First-principles data

CsZnBr3 (P6_3/mmc, hexagonal)
functional: PET-OMat-S (machine-learned potential)
remark: without LO-TO splitting
top optical phonon: 181 cm⁻¹

VZr2TaSi4 (Pmmm, orthorhombic)
functional: DFT-r2SCAN
density of states within about 0.2 eV of the Fermi level: 0.425 states/eV per atom

tetragonal HfO2
functional: WC
remark: doubtful
hole mass (harmonic mean over directions): 1.232 m_e

CuGaO2 (P3m1, trigonal)
functional: DFT-PBE
net moment: 0.05 μB per atom

TiTaO4 (Cmc21)
functional: SevenNet-l3i5 (machine-learned potential)
lowest optical phonon at the zone centre (negative if imaginary): -52.31 cm⁻¹

YGaN2 (P-4m2, tetragonal)
functional: PET-MAD-S 1.6 (machine-learned potential)
bulk modulus: 140 GPa

H4PF (P6_3mc, hexagonal)
functional: DFT-PBE
lowest optical phonon at the zone centre (negative if imaginary): 39.10 cm⁻¹
mean electronic relative permittivity: 2.081
long-wavelength refractive index (mean over directions): 1.442
birefringence (extraordinary less ordinary index): -0.003

AgIn (Fd-3m, cubic)
functional: DFT-r2SCAN
volume: 21.0 Å³ per atom

ThPb3 (Pm-3m, cubic)
functional: SevenNet-0 (machine-learned potential)
volume: 29.9 Å³ per atom
measured: volume = 28.68 Å³/atom (diffraction)

Cd2TiSnO6 (R3), +2% biaxial strain in the (0001) plane, other dimensions held
functional: DFT-PBEsol
remark: doubtful
hole mass (harmonic mean over directions): 1.404 m_e

Zr3Si3N8 (P-6)
functional: DFT-PBEsol
remark: without LO-TO splitting
top optical phonon: 951 cm⁻¹

NbZr5N6 (C2/m, monoclinic)
functional: DFT (LDA)
density of states within about 0.4 eV of the Fermi level: 0.357 states/eV per atom

GeSc2Se2Te2 (Imm2, orthorhombic)
functional: DFT-PBE
mean electron mass: 0.44 electron masses

ZrN (P63/mmc), +1.6% biaxial strain in the (0001) plane
functional: DFT-r2SCAN
density of states within about 0.2 eV of the Fermi level: 0.256 states/eV per atom
energy relative to the unstrained cell: 11.04 meV/atom
mean in-plane stress, positive in tension: 9.236 GPa

Y2GaAl3N6 (Cm)
functional: DFT (LDA)
remark: doubtful
hole mass (harmonic mean over directions): 2.432 m_e

TlInSeTe (Ima2, orthorhombic), (010) biaxial strain, ε = +2%
functional: DFT-PBEsol
volume: 29.9 Å³ per atom